| Crystal | Space group | Case | Theory | Remark | CBM effective mass [m_0] | experiment |
|---|---|---|---|---|---|---|
| SbScSeTe2 | - | 2D sheet, +2% in-plane biaxial strain | PBEsol | - | 0.24 | - |
| Ba2I2S | Ibam, no. 72 | - | PBE | - | 0.61 | - |
| zinc-blende AlP | F-43m, no. 216 | - | revPBE | - | 0.34 | - |
| MoS4Se4W3 | Pm, no. 6 | +0.75% [010] uniaxial strain | r2SCAN+rVV10 | doubtful | 0.64 | - |
| Hf3O8Zr | P-4m2, no. 115 | (100) in-plane biaxial strain of +1.6% | BLYP | - | 1.05 | - |
| Mo3Te8W | Imm2, no. 44 | - | LDA | doubtful | 0.49 | - |
| Mg5S3Se2 | I-4m2, no. 119 | - | LDA | - | 0.21 | - |
| Ca2ZrTiO6 | P4/mmm | - | PBE | - | 0.62 | - |
| GeO4Si | Cmmm, no. 65 | keeping the SnSiO4 lattice | PBE | - | 0.19 | - |
| Hf2O6RbSc | Amm2, no. 38 | 5 GPa | r2SCAN | doubtful | 2.08 | - |
| AlGaP2 | Cm, no. 8 | +1.2% [010] uniaxial strain | PBEsol | doubtful | 0.33 | - |
| AlBP2 | Pmm2, no. 25 | - | LDA | - | 0.45 | - |
| TiSn3O8 | I-42m | - | vdW-DF-cx | - | 0.32 | - |
| Al4AsP2Sb | Pmm2, no. 25 | 6 GPa | PBE+D3 | - | 0.26 | - |
| As3Ga4P | Amm2, no. 38 | (001) in-plane biaxial strain of -3% | LDA | - | 0.05 | GaP0.25As0.75 (alloy, F-43m): electron mass 0.15 m_e (5.7e+18 carriers per cm³, 300 K, n-type, reflectivity and Faraday rotation) |
| rhombohedral S2W | - | -2.25% (0001) biaxial strain, out-of-plane dimension fixed | PBE+D3(BJ) | - | 0.45 | - |
| O8SiSn3 | R-3, no. 148 | - | revPBE | - | 0.18 | - |
| SrAl2TiO6 | I-42m | - | r2SCAN | - | 1.41 | - |
| tetragonal SrTiO3 | I4/mcm | +4.5% shear strain between [110] and [001] | PBEsol | - | 0.60 | unstrained SrTiO3 (I4/mcm): electron mass 1.5 m_e (single crystal, quantum oscillations) |
| Ge2S5SbSc | P3m1, no. 156 | - | rev-vdW-DF2 | - | 0.74 | - |
| HfSnO4 | Cmmm | - | rSCAN | - | 0.36 | - |
| BaCdO8W2 | I-4, no. 82 | - | PBEsol | - | 0.82 | - |
| zinc-blende CdS | F-43m | +1.5% biaxial strain in the (111) plane | PBE | - | 0.11 | unstrained CdS (phase not stated): electron mass 0.2 m_e (isotropic) |
| CdGeO6Zn4 | R3, no. 146 | - | LDA | doubtful | 2.00 | - |
| HfO5W | I4mm, no. 107 | - | LDA | - | 0.42 | - |
| In3N8Sc4Y | Pm, no. 6 | - | PBEsol | doubtful | 0.41 | - |
| GeO3Sn | Amm2, no. 38 | - | PBE | - | 0.36 | - |
| Al4As2PSb | I-4, no. 82 | - | r2SCAN | - | 0.29 | - |
| SnZrS4 | - | sheet | PBEsol | - | 0.72 | - |
| CdMgS3Zn | P3m1, no. 156 | - | PBEsol+D3 | - | 0.17 | - |
| AlInN2 | Cm, no. 8 | (001) in-plane biaxial strain of -0.8% | PBEsol | - | 0.16 | - |
| S5SeSn3 | P3m1, no. 156 | - | LDA | - | 0.34 | - |